Calculated properties

ordered MoS₁.₅Se₀.₅ [Cm, No. 8] / DFT-LDA / calculated band gap 0.68 eV; vs measured: MoS1.5Se0.5 (alloy, P63/mmc): optical gap = 1.79 eV (1 layer, photoluminescence)
α-cristobalite silicon dioxide / Vashishta (force field) / average volume per atom 13.5 Å³ per atom; vs measured: volume = 14.27 Å³/atom (diffraction)
hexagonal GePd₂ [P6̄2m, No. 189], (101̄0) surface plane, film thickness 11.6 Å / GGA-PBEsol / surface energy γ 1.54 J/m²
CoNiSi₄ [R3̄m, No. 166] / GGA-PBE / average volume per atom 13.0 Å³ per atom
Al₃Cu₂ [P3̄m1, No. 164] / MACE-MPA-0 (machine-learned potential) / average volume per atom 14.8 Å³ per atom
CNNb₂ [R3̄m, No. 166], (112̄0) surface plane, film thickness 6.3 Å / GGA-PBEsol / work function φ 3.72 eV
Al₅Cu₂ [P1̄, No. 2], (010) surface plane, film thickness 5.7 Å / EAM (force field) (remark: doubtful) / surface energy γ 1.26 J/m²
Cd₃SSeTe [Cm, No. 8] / PET-MAD-S 1.6 (machine-learned potential) / bulk modulus K 47 GPa
Sb2S3 [C2/m], sheet, 2 layers / HSE06@PBE / ionization potential 6.27 eV
ordered Hf₀.₅Zr₀.₅Se₁.₅Te₀.₅ [Pm, No. 6], freestanding sheet, 1L / GGA-PBE (remark: doubtful) / average DOS within approximately ±0.2 eV of the Fermi level 0.128 states/eV per atom
HfTa2Nb3N6 [Pm], Zr substituting for Nb (site 1 of 3), 1 in 6 / GGA-PBEsol / average DOS within approximately ±0.4 eV of the Fermi level 0.290 states/eV per atom
Ga8Te4Se3S [P3m1], neutral S-on-Te antisite (site 3 of 4), 48-atom cell / HSE06@PBE / calculated largest energy gap near the Fermi level 0.846 eV / calculated gap between the highest occupied and lowest unoccupied levels 0.846 eV